First-principles data

| Crystal | Space group | System | Theory | Remark | Result | measured |
|---|---|---|---|---|---|---|
| NpSn3 | P4/mmm | - | r2SCAN+SOC | - | magnetic moment 0.0 μB per atom | - |
| C20H24N4O10 | P-1 | - | rVV10 | doubtful: the cell isn't fully relaxed | volume 9 Å³ per atom | volume = 9.40 Å³/atom (90 K, diffraction) |
| RbScTe2 | R-3m | - | DFT (r2SCAN) | - | electron effective mass 0.66 electron masses | - |
| ScTa5 | P-62m | pressure: 1 GPa | hybrid DFT (HSE06) | - | computed band gap 0.0 eV | - |
| LaCuAuGe2 | I-4m2 | - | DFT (r2SCAN) | - | density of states within about 0.2 eV of the Fermi level 0.260 states/eV per atom | - |
| Hf2GaC | R3m | - | r2SCAN+SOC | - | volume 16 Å³ per atom | - |
| ordered Ga0.125Al0.875P0.25As0.75 | Pm | - | DFT (r2SCAN) | - | formation energy -0.6 eV per atom | - |
| SnZn3Se3Te | R3m | - | DFT (r2SCAN) | - | formation energy -0.6 eV per atom | - |
| CaSn2Te3 | P-3m1 | - | BEEF-vdW | - | hole mass (harmonic mean over directions) 0.159 m_e; shear modulus (Hill average) 22.69 GPa; Young's modulus (Hill average) 56.26 GPa; elastic constant C11 64.01 GPa; elastic constant C12 17.13 GPa | - |
| CaPb2O5 | P-1 | - | MGGAC | - | onset of strong absorption (10 per μm) 2.446 eV; reflectance at 589 nm 17.87 %; refractive index at 589 nm 2.416; extinction coefficient at 589 nm 0.311; refractive index at 193 nm 1.704; extinction coefficient at 193 nm 0.649 | - |
| V5RhZn2 | P-4m2 | - | MACE-MPA-0 (machine-learned potential) | - | elastic constant C44 42.66 GPa; Poisson's ratio (Hill average) 0.332; longitudinal speed of sound in a polycrystal 5.390 km/s; transverse speed of sound in a polycrystal 2.705 km/s; elastic Debye temperature 379.8 K | - |
| calcium dibromide (CaBr2) | Pnma | - | DFT (LDA) | doubtful: it relaxed to a cell whose proportions differ from the given one's by over 8% | shear modulus (Hill average) 8.58 GPa; Young's modulus (Hill average) 23.08 GPa; Poisson's ratio (Hill average) 0.345; longitudinal speed of sound in a polycrystal 3.115 km/s; transverse speed of sound in a polycrystal 1.516 km/s; elastic Debye temperature 163.9 K | - |